First-principles data

WMoSe2Te2 [P-6m2] / PBE / electron effective mass 0.65 m_e
tetragonal MnMg₂S₃ [I4̄m2] / HSE06 / magnetic moment 0.0 μB/atom
tetragonal FeGa₂Te₄ [P4̄2m], biaxially strained by +3% in the (001) plane, cell otherwise fixed / r2SCAN (remark: not the ground state) / magnetic moment 0.6 μB/atom
rhombohedral CrZrCN [R3m], -0.5% biaxial strain parallel to (0001) / PBEsol (remark: not the ground state) / volume 10 Å³/atom
orthorhombic SiGe [Pmma] / PBE / volume 22 Å³/atom
trigonal TlGaSSe [P3m1] / PBE+D3(BJ) (remark: doubtful: the gap is so narrow that the bands may be crossed or inverted) / calculated smallest direct gap 0.101 eV
tetragonal KTi₂TaO₆ [P4mm], at p = 5 GPa / HSE03 (remark: not the ground state) / calculated band gap 0.0 eV
MgZn3S4 [R3m] / SevenNet-0 (machine-learned potential) / formation energy -1.0 eV/atom
trigonal Ir₂AgCuAl₁₂ [P3m1], at p = 20 GPa / r2SCAN / volume 14 Å³/atom
delta′-niobium mononitride / r2SCAN / elastic constant C33 670.8 GPa / elastic constant C44 210.6 GPa / Poisson's ratio (Hill average) 0.236 / longitudinal speed of sound in a polycrystal 8.615 km/s / transverse speed of sound in a polycrystal 5.061 km/s / elastic Debye temperature 759.0 K [measured: NbN (hexagonal epsilon-NbN, P63/mmc): Poisson's ratio 0.272 (ceramic, 300 K, ultrasonic interferometry), longitudinal speed of sound 8.77 km/s (ceramic, 300 K, ultrasonic interferometry), transverse speed of sound 4.91 km/s (ceramic, 300 K, ultrasonic interferometry), Debye temperature 738 K (ceramic, 300 K, from elastic constants, ultrasonic interferometry)]
cubic Mn₃AlC [Pm3̄m], -1.6% [110] uniaxial strain / PBE / volume 11 Å³/atom
rhombohedral Cs₂LiLuCl₆ [R3̄m], +1.2% [112̄0] uniaxial strain / HSE06@PBE / calculated smallest direct gap 6.805 eV
Zr6C5N [C2/m] / PET-OMat-S (machine-learned potential) / shear modulus (Hill average) 159.7 GPa / Young's modulus (Hill average) 385.0 GPa
trigonal Sn₃Se₂Te [P3̄m1], +1.5% biaxial strain parallel to (0001) / PBEsol / volume 28 Å³/atom
HfZr3O8 [Pmm2], -2.4% uniaxial strain along [010], other dimensions held / MACE-MPA-0 (machine-learned potential) / energy relative to the unstrained cell 7.127 meV/atom / uniaxial stress, positive in tension -8.397 GPa
Si2GeSn [Pmm2], +1% biaxial strain in the (001) plane / GFN1-xTB (tight binding) / volume 25 Å³/atom
ZrSn2N4 [R3m] / rev-vdW-DF2 / electron effective mass 0.18 m_e
monoclinic TaSbO₅ [Pm] / PET-MAD-S 1.6 (machine-learned potential) / bulk modulus 194 GPa
YSc2N3 [Immm], at 8 GPa / PBE (remark: without LO-TO splitting) / highest zone-center phonon 561 cm-1
CuPt-type Ga₂AsSb, -1.5% [0001] uniaxial strain / MACE-MPA-0 (machine-learned potential) / energy relative to the unstrained cell 1.743 meV/atom / uniaxial stress, positive in tension -1.393 GPa
trigonal ReSSe [P3̄m1] / PBE+D3(BJ) (remark: without LO-TO splitting) / highest zone-center phonon 378 cm-1
HgMgSeTe [R3m] / LDA / volume 30 Å³/atom
hexagonal diamond silicon [P6₃/mmc] / PBEsol / longitudinal speed of sound in a polycrystal 8.664 km/s / transverse speed of sound in a polycrystal 5.101 km/s / elastic Debye temperature 619.5 K [measured: Si (Fd-3m): longitudinal speed of sound 9 km/s (293 K), Debye temperature 640 K; Si (cubic, Fd-3m): transverse speed of sound 5.344 km/s (0 K)]
orthorhombic Ir₃CoO₆ [Cmmm] / r2SCAN / largest spin moment on one atom 2.650 μB